{"compound": "UPb3Na2Te6", "space_group": "C2/m", "method": "r²SCAN+rVV10", "splitting between the top valence band and the next same-spin band [eV]": 0.27}
{"compound": "C11H9NO2Se", "space_group": "P-1", "lab value": "volume 10.81 Å³/atom (123 K, diffraction)", "method": "r²SCAN+rVV10", "volume [A^3/atom]": 10}